Calculated properties

calcium tin telluride CaSn$_4$Te$_5$ (I4/mmm, #139) by r²SCAN+rVV10 -> mean atomic volume 31.9 Å^3/atom
Pd (Fm-3m), no spin by DFT (r2SCAN) -> mass per unit volume 11.84 g cm⁻³, E$_{coh}$ 4.09 eV per atom, N(E$_F$) 2.314 per eV per atom; vs observed: Pd (Fm-3m): density 12.02 g/cm³ (wrought metal), cohesive energy 91 kcal/mol (heat of atomisation)
Hg2Cd2ZnTe5 (I-4m2) by G₀W₀@r²SCAN (with r²SCAN's spin-orbit coupling added) -> calculated minimum direct band gap (G0W0+SOC) 0.65 eV, lowest direct bandgap relative to the fundamental bandgap (one-shot GW with spin-orbit interaction) 0.00 eV
Rb$_2$AsS$_3$ (C2/m, #12) by diffusion Monte Carlo on cohesion (with LDA's fixed nodes, against r²SCAN) -> DMC correction to the cohesive energy 0.03 eV per atom
Nb6Mo5Rh (Immm) by DFT (r2SCAN) -> mean atomic volume 16.5 Å^3/atom
intermetallic Y$_3$Ni$_3$Ga$_8$ (Immm, #71), (100) surface, non-spin-polarized by DFT (r2SCAN) -> E$_{vac}$ − E$_F$ 4.06 eV
(C$_4$H$_6$O$_4$)(CH$_4$ON$_2$) (P$\bar{1}$, #2) by r²SCAN+rVV10 -> formation energy from the elements -0.66 eV per atom
aluminum bismuth antimonide Al$_2$BiSb (I$\bar{4}$2d, #122) by optB86b-vdW -> mass per unit volume 5.15 g cm⁻³
Mg$_2$SeS (P$\bar{4}$m2, #115) by r²SCAN+rVV10 -> mass per unit volume 2.74 g cm⁻³, ΔE vs. competing phases 48 meV atom⁻¹, E$_{coh}$ 3.89 eV per atom
rocksalt SnSe by r²SCAN+rVV10 -> mean atomic volume 26.8 Å^3/atom; vs observed: volume 27.27 Å³/atom (diffraction)
monoclinic AlNbO4 (C2/m) by hybrid DFT (HSE06) -> calculated bandgap energy 5.12 eV
scandium phosphide Sc$_3$P$_2$ (Pnma, #62), non-spin-polarized by DFT (r2SCAN) -> formation energy from the elements -1.40 eV per atom
chalcopyrite MgSiP$_2$ by DFT (r2SCAN) -> bulk modulus B$_0$ 79 GPa
Rb3Ag3Sb2 (R-3m) by hybrid DFT (HSE06) -> calculated minimum direct band gap 1.91 eV
Cs3InO3 (P21/c) by hybrid DFT (HSE06) -> calculated bandgap energy 3.65 eV
CsNdCdTe3 (Cmcm), (041) surface by r²SCAN+rVV10 -> specific surface energy 0.38 J/m2